{"formula": "Zr3Sn", "sg": "Fm-3m", "case": "+4.5% uniaxial strain along [111]", "experimental value": "unstrained Zr3Sn (Pm-3n): volume = 22.31 Å³/atom (diffraction)", "xc": "r2SCAN", "volume [Å³ per atom]": 22.6}
{"formula": "H4MnO2BrCl", "sg": "Cm, monoclinic", "case": "+0.5% uniaxial strain along [010]", "xc": "r2SCAN", "remark": "doubtful", "electron effective mass [electron masses]": 2.39}
{"formula": "PtNiGe2", "sg": "Pmc2_1, orthorhombic", "case": "+2% uniaxial strain along [001]", "xc": "PBEsol", "density of states within about 0.2 eV of the Fermi level [states/eV per atom]": 0.305}
{"formula": "hcp magnesium", "sg": "P6_3/mmc, hexagonal", "experimental value": "a = 3.21 Å (hex), density = 1.7 g/cm³ (hcp, 298 K)", "xc": "r2SCAN", "lattice constant a [Å]": 3.174, "lattice constant c [Å]": 5.141, "density [g/cm³]": 1.799, "mean distance to the nearest neighbour [Å]": 3.157, "shortest distance from Mg to its first shell of neighbours [Å]": 3.157, "longest distance from Mg to its first shell of neighbours [Å]": 3.174}
{"formula": "titanium orthosilicate (TiSiO4)", "sg": "P2, monoclinic", "xc": "MACE-MPA-0+D3(BJ) (machine-learned potential)", "remark": "without LO-TO splitting", "highest zone-center phonon [cm⁻¹]": 1023}
{"formula": "fluorite-type AuGa2", "xc": "PBEsol", "density of states within about 0.2 eV of the Fermi level [states/eV per atom]": 0.304, "mean Fermi velocity [10⁵ m/s]": 11.29, "shear modulus (Hill average) [GPa]": 18.90, "Young's modulus (Hill average) [GPa]": 52.85, "elastic constant C11 [GPa]": 102.1, "elastic constant C12 [GPa]": 79.15}
{"formula": "ZrSiC2", "sg": "P3m1", "case": "-1.6% biaxial strain in the (0001) plane", "xc": "LDA", "hole mass (harmonic mean over directions) [m_e]": 1.004}
{"formula": "MoWS4", "case": "sheet, +4.5% uniaxial strain in its plane, at right angles to a shortest lattice vector, other dimensions held", "xc": "PET-OMAD-S+D3(BJ) (machine-learned potential)", "energy relative to the unstrained cell [meV/atom]": 22.72, "uniaxial stress, positive in tension [N/m]": 5.640}
{"formula": "HfZrNbN3", "sg": "I4mm, tetragonal", "case": "+0.8% biaxial strain in the (001) plane", "xc": "SevenNet-l3i5 (machine-learned potential)", "energy relative to the unstrained cell [meV/atom]": 2.370, "mean in-plane stress, positive in tension [GPa]": 3.998}
{"formula": "PbSiO3", "sg": "Pm-3m", "case": "on the lattice of PbGeO3", "xc": "PBEsol", "lowest optical phonon at the zone centre (negative if imaginary) [cm⁻¹]": -177.7}
{"formula": "PbSnGeTe4", "case": "sheet, -0.8% biaxial strain in its plane", "xc": "PBE", "calculated band gap [eV]": 0.00}
{"formula": "AgCu2Ga", "sg": "P4/mmm, tetragonal", "case": "+3% biaxial strain in the (001) plane", "xc": "r2SCAN", "remark": "doubtful", "energy relative to the unstrained cell [meV/atom]": 4.576}
{"formula": "hexagonal sodium antimonide", "case": "at 8 GPa", "experimental value": "Na3Sb (hexagonal, P63/mmc): band gap = 1.1 eV (n-type photocathode)", "xc": "GW (G0W0 from PBE)", "calculated band gap [eV]": 1.87}
{"formula": "tetranickel nitride (Ni4N)", "sg": "P-43m, cubic", "case": "+2% biaxial strain in the (001) plane, other dimensions held", "xc": "PET-OMAD-S (machine-learned potential)", "energy relative to the unstrained cell [meV/atom]": 9.698, "mean in-plane stress, positive in tension [GPa]": 7.130}
{"formula": "rutile germanium dioxide", "experimental value": "highest zone-centre phonon = 873 cm⁻¹ (rutile-type, 300 K, micro-Raman spectroscopy)", "xc": "PBE", "remark": "without LO-TO splitting", "highest zone-center phonon [cm⁻¹]": 786}
{"formula": "TiTaNb2N4", "sg": "P3m1, trigonal", "case": "-3% biaxial strain in the (0001) plane", "xc": "PET-MAD-S 1.6 (machine-learned potential)", "volume [Å³ per atom]": 9.8}
{"formula": "Al7GaP4As4", "sg": "Pmm2, orthorhombic", "xc": "GFN1-xTB (tight binding)", "volume [Å³ per atom]": 21.6}
{"formula": "dicalcium silicate (Ca2SiO4)", "sg": "P2_1/c, monoclinic", "case": "-1.5% uniaxial strain along [100]", "xc": "PBEsol", "calculated smallest direct gap [eV]": 4.793}
{"formula": "cubic perovskite barium zirconate", "xc": "optB88-vdW", "electron effective mass [electron masses]": 0.50}
{"formula": "Cs2SnPbI6", "sg": "P4/mmm, tetragonal", "xc": "PBEsol", "formation energy [eV per atom]": -1.15}
{"formula": "B1 sodium iodide", "case": "+1% biaxial strain in the (111) plane", "experimental value": "unstrained NaI (Fm-3m): volume = 33.90 Å³/atom (diffraction)", "xc": "PBE", "volume [Å³ per atom]": 35.8}
{"formula": "PdPtGeSi", "sg": "Pm, monoclinic", "case": "-1% biaxial strain in the (001) plane", "xc": "PBEsol", "density of states within about 0.2 eV of the Fermi level [states/eV per atom]": 0.245, "energy relative to the unstrained cell [meV/atom]": 2.427, "mean in-plane stress, positive in tension [GPa]": -2.441}
{"formula": "orthorhombic barium orthosilicate", "sg": "Pnma, orthorhombic", "case": "+1.5% biaxial strain in the (010) plane", "xc": "HSE06@PBE", "calculated band gap [eV]": 6.57}
{"formula": "β-silicon nitride", "experimental value": "formation enthalpy = -828 kJ/mol, or -1.226 eV/atom (powder, 298.15 K, fluorine combustion calorimetry)", "xc": "PBE", "formation energy [eV per atom]": -1.11}